First-principles data

r2SCAN run on hcp In finished: volume = 26.5 Å³/atom; vs expt.: In (I4/mmm): volume = 26.02 Å³/atom (diffraction)
PBEsol+D3 run on BeSe (Fm-3m) finished: θD from elastic constants = 527.1 K
rSCAN run on Zr2VRu3Si3 (Amm2), +2% biaxial strain in the (001) plane finished: N(E) within ~0.2 eV of EF = 0.500 states/eV per atom, spin polarization near the Fermi level = 30.89 %, max. atomic spin moment ms = 1.612 Bohr magnetons
PET-OMat-S (machine-learned potential) run on Ni5Te8 (P-3m1) finished: bulk modulus K = 60 GPa